Calculated properties

HSE06 predicts that InGaAl3B3N8 (space group Pm) has a theoretical band gap of 3.62 eV. PBEsol gives O-site N (N_O) (site 2 of 3) in Mg3Zn2HgO6 (space group C2) (substituted fraction x = 1/18) a lattice constant a of 10.23 Å, a lattice constant b of 4.728 Å, a lattice constant c of 6.521 Å, a mean distance from the doped site to its 3 nearest neighbours of 2.023 Å and a change in volume per atom of 0.253 %. MACE-MPA-0 (machine-learned potential) predicts that GaN (space group R-3m) has a volume of 12.5 Å³ per atom. When GaN (P63mc) is measured, the volume is 11.52 Å³/atom (diffraction). HSE06@PBE predicts that ZnSiN2(11-20) (space group R3m) (6.2 Å thick) has a theoretical band gap of 2.73 eV. PBE gives Cd2SSe (space group R-3m) a volume of 22.6 Å³ per atom. PET-OMAD-S (machine-learned potential) gives BeZnO2(110) (space group I-42d) (6.1 Å thick) a surface energy of 1.25 J/m². PBEsol+D3(BJ) gives the neutral Al vacancy (V_Al) (site 1 of 2) in GaAl2Sb3 (space group P3m1) (vs. pure elements, 24 atoms/cell) (remark: doubtful: it includes the strain energy of another functional's geometry) a formation energy of 2.60 eV. PBEsol+U gives V4ON3 (space group Pm-3m) a density of states within about 0.4 eV of the Fermi level of 0.855 states/eV per atom, a highest zone-centre vibration of the computed cell of 558.3 cm⁻¹ and an energy of mixing from VO and VN in the Fm-3m structure of -2.741 meV/atom. PBE gives GeSi3(11-20) (space group P3m1) (slab thickness 11.7 Å, H-passivated) a theoretical band gap of 1.15 eV. HSE06 gives Sb-site S (S_Sb) (next to 4 Al) in InAl2Sb2As (space group P3m1) (substituted fraction x = 1/8) a theoretical widest gap near the Fermi level of 0.911 eV and a theoretical gap between filled and empty levels of 0.000 eV. HSE06@PBE gives Cs5RbCl6(10-10) (space group P-3m1) (8.4 Å thick) an electron affinity of 1.71 eV. HSE06 gives Ti2Pt2GeSi (space group P-4m2) (biaxially strained by -0.75% in the (001) plane) a theoretical widest gap near the Fermi level of 1.624 eV and a theoretical gap between filled and empty levels of 1.624 eV. PBEsol gives bcc W(111) (3.6 Å thick) a mean distance to the nearest neighbour of 2.487 Å, a distance between the film's outermost nuclei of 2.320 Å and a shortest distance between two atoms of 2.320 Å. PBEsol predicts that Al substituting for Co in FeCoNi (space group I4mm) (1 in 9) has a density of states within about 0.4 eV of the Fermi level of 1.054 states/eV per atom, a spin polarisation near the Fermi level of -44.35 %, a net spin moment of the cell of 39.46 μB and a largest spin moment on one atom of 2.440 μB. SCAN predicts that a neutral S-on-Se antisite (S_Se) in Pb2SSe (space group P3m1) (vs. pure elements, 36 atoms/cell) (remark: doubtful: it includes the strain energy of another functional's geometry) has a formation energy of -0.15 eV. LAK gives TaNbC2 (space group P-6) a density of states within about 0.4 eV of the Fermi level of 0.456 states/eV per atom. PBEsol gives neutral interstitial Si (Si_i) in PtPdSi2 (space group P2_1/m) (vs. pure elements, 32 atoms/cell) (remark: doubtful) a formation energy of 4.20 eV. LAK gives C-site N (N_C) (site 8 of 8) in SiC4 (space group R3m) (substituted fraction x = 1/32) (remark: doubtful: it includes the strain energy of another functional's geometry) a substitution energy of -0.36 eV. LDA gives a (10-10)-cut slab of CdO (≈12 Å thick, Cd → Ni substitution at the outermost Cd sites) a magnetic moment of 0.24 μB per atom. PBE+D3(BJ) gives an atomically thin sheet of Ga2TeSe (space group P3m1) (2-layer slab) a mean distance to the nearest neighbour of 2.518 Å, a height between the outermost atoms of 13.01 Å and a mean spacing of the layers of 8.096 Å. LDA gives SnGeSe2(110) (space group Cmc2_1) (8.3 Å thick) a surface energy of 0.42 J/m². GFN1-xTB (tight binding) predicts that Ga3Al3P2As4 (space group P3m1) has a bulk modulus of 61 GPa. rev-vdW-DF2 gives a neutral Se vacancy (site 1 of 2) in Pt2SSe2Te (space group Pm) (24-atom cell, from the pure elements) (remark: doubtful: it includes the strain energy of another functional's geometry) a formation energy of 1.90 eV. HSE06@PBE predicts that an atomically thin sheet of MoSSe (space group C2/m) (1L) has an electron affinity of 3.42 eV.